crystal	symmetry	case	method	remark	result	measured
In3GaP2As2	Amm2, orthorhombic	-	mTASK	-	calculated smallest direct gap 1.076 eV	-
CsGeSbBr6	P312, trigonal	-	GGA-PBEsol	-	calculated smallest direct gap 2.663 eV	-
CsZnSb	R3m	-	HSE	-	calculated smallest direct gap 1.146 eV	-
lithium hydride	R3m, rhombohedral	-4.5% (0001) biaxial strain, out-of-plane dimension fixed	TPSSh	-	calculated smallest direct gap 4.379 eV; energy difference ΔE with respect to the unstrained lattice 19.35 meV/atom; average in-plane normal stress (+ tensile, − compressive) -7.171 GPa	-
Ba3SrNb2O9	P-3m1	+2% uniaxial strain along [11-20]	GLLB-SC	-	calculated smallest direct gap 5.515 eV	-
hafnium silicate	I4_1/amd, tetragonal	+3% (001) biaxial strain, out-of-plane dimension fixed	OFR2	-	calculated smallest direct gap 5.390 eV	-
Cd3ZnSTe3	R3m, rhombohedral	-	TASK	-	calculated smallest direct gap 1.536 eV	-
RbSbTe2	R3m, rhombohedral	with the lattice vectors of KSbTe2	HSE	-	calculated smallest direct gap 1.658 eV	-
Ag3TaS3Se	R3m, rhombohedral	-	r2SCANh+SOC	-	calculated smallest direct gap 3.102 eV	-
CaAgRhH6	F-43m, cubic	-0.75% [001] uniaxial strain	LDA	-	calculated smallest direct gap 3.001 eV	-
calcium oxide	-	-	HSE12s	-	calculated smallest direct gap 6.075 eV	smallest direct gap 6.88 eV (NaCl type, single crystal, 2 K, direct gap at X point)
MgZn2S2Te	P3m1, trigonal	-	HISS	-	calculated smallest direct gap 1.841 eV	-
Li9NSe3	Pm-3m, cubic	-	DSH	-	calculated smallest direct gap 3.903 eV	-
K2NaI2Br	Immm, orthorhombic	-	HSE	-	calculated smallest direct gap 4.982 eV	-
Ga2MoWO8F2	P-4m2, tetragonal	+1.6% [100] uniaxial strain	HSE	-	calculated smallest direct gap 4.885 eV; energy difference ΔE with respect to the unstrained lattice 1.868 meV/atom; uniaxial stress (tension positive) 2.864 GPa	-
In2Ga3P4Sb	R3m, rhombohedral	+1.6% (0001) biaxial strain, out-of-plane dimension fixed	PBE0	-	calculated smallest direct gap 0.915 eV; energy difference ΔE with respect to the unstrained lattice 6.481 meV/atom; average in-plane normal stress (+ tensile, − compressive) 2.615 GPa	-
InAl4N5	Imm2	-	PBEsol0	-	calculated smallest direct gap 4.124 eV	Al0.8In0.2N (alloy, P63mc): band gap 4.24 eV (film, along c, 300 K, spectroscopic ellipsometry)
TiO2	Pmmn	-	RS-DDH	-	calculated smallest direct gap 4.948 eV	TiO2 (anatase, I41/amd): smallest direct gap 3.98 eV (experiment quoted from earlier work)
wolframite-type scandium tantalate	P2/c, monoclinic	-	HSE	-	calculated smallest direct gap 5.795 eV	-
Ga3P2As	C222, orthorhombic	-	TASK	-	calculated smallest direct gap 2.347 eV	-
Ga2AlP3	I-4m2	+1.5% biaxial strain in the (001) plane, other dimensions held	DSH	-	calculated smallest direct gap 2.532 eV	-
LaAgCdP2	P3m1, trigonal	-	HSE	-	calculated smallest direct gap 1.544 eV	-
B3As2Sb	P3m1	-2.25% biaxial strain in the (10-10) plane, other dimensions held	evGW0@r2SCAN	-	calculated smallest direct gap 2.397 eV	-
Sc2O2Se	P-3m1, trigonal	with the lattice vectors of Sc2O2S	TASK	-	calculated smallest direct gap 3.261 eV	-
beta-cristobalite silica	I-42d, tetragonal	+1.6% (001) biaxial strain, out-of-plane dimension fixed	r2SCANh	-	calculated smallest direct gap 7.311 eV; energy difference ΔE with respect to the unstrained lattice 0.382 meV/atom; average in-plane normal stress (+ tensile, − compressive) 0.866 GPa	unstrained SiO2 (P42/mnm): optical gap 8.75 eV (single crystal, 290 K, optical absorption threshold)
CsRbLi2Te2	P4mm, tetragonal	-	r²SCAN	-	calculated smallest direct gap 2.834 eV	-
Mo2CrS2Se4	P3m1, trigonal	-3% (0001) biaxial strain, out-of-plane dimension fixed	HSE	not the ground state; doubtful	calculated smallest direct gap 0.206 eV	-
Rb3OI	Pm-3m, cubic	-	HSE	-	calculated smallest direct gap 1.669 eV; hole conductivity effective mass (directional harmonic mean) 1.183 m0	-
RbIn2TlSe4	P-6m2, hexagonal	-2% equibiaxial strain in (10-10)	GGA-PBEsol	-	calculated smallest direct gap 0.918 eV	-
thorium nitride fluoride	R-3m, rhombohedral	+2.25% equibiaxial strain in (0001)	HSE	-	calculated smallest direct gap 3.307 eV; energy difference ΔE with respect to the unstrained lattice 13.00 meV/atom; average in-plane normal stress (+ tensile, − compressive) 5.700 GPa	unstrained ThNF (R-3m): band gap 3.0 eV (approximate experimental value)
MgAl2TiO6	R3, rhombohedral	-2.4% [0001] uniaxial strain	AM05	-	calculated smallest direct gap 3.501 eV	-
SrCaHf2N4	P4mm	+1.6% biaxial strain in the (001) plane, other dimensions held	HSE	-	calculated smallest direct gap 2.635 eV	-